First-principles data

ordered Ga0.5Al0.5Sb in P3m1, silicon incorporated on the gallium sublattice (site 1 of 3), 11.1% Si by LDA -> a-axis lattice constant 4.311 Å, c 21.13 Å, average nearest-neighbor distance at the 4-coordinate dopant site 2.627 Å, relative change in mean atomic volume 0.220 %
FeNiB2 in Amm2 by PBE -> a-axis lattice constant 2.995 Å, b lattice parameter 2.914 Å, c 7.348 Å, calculated density 7.052 g cm⁻³, average nearest-neighbour interatomic distance 1.963 Å, shortest interatomic distance 1.819 Å
intermetallic Sc3In in Pm-3m by PBEsol -> a-axis lattice constant 4.455 Å, calculated density 4.690 g cm⁻³, average nearest-neighbour interatomic distance 3.150 Å, shortest interatomic distance 3.150 Å; vs expt.: a = 4.46 Å; Sc3In (hexagonal, P63/mmc): density 4.38 g/cm³
tungsten mononitride (WN) in P63mc by PBEsol -> a-axis lattice constant 2.890 Å, c 6.412 Å
indium monophosphide (InP), (110)-oriented film, about 12 Å thick by LDA -> a-axis lattice constant 4.117 Å, b lattice parameter 5.823 Å, average nearest-neighbour interatomic distance 2.505 Å, thickness t measured between outermost atomic centres 10.80 Å
ordered Hg0.25Mg0.75S0.5Se0.5 in P3m1 by r2SCAN -> a-axis lattice constant 4.155 Å, c 13.50 Å, calculated density 4.077 g cm⁻³, average nearest-neighbour interatomic distance 2.500 Å, shortest interatomic distance 2.448 Å
LiC (lithium carbide) in Immm by PBE -> a-axis lattice constant 3.627 Å, b lattice parameter 4.829 Å, c 5.366 Å; vs expt.: a = 3.652, b = 4.831, c = 5.434 Å (diffraction, on the paper's own axes)
sodium thallide (NaTl), (001)-oriented film, about 8 Å thick by PBEsol -> a-axis lattice constant 5.289 Å, b lattice parameter 5.289 Å, average nearest-neighbour interatomic distance 3.238 Å, thickness t measured between outermost atomic centres 6.402 Å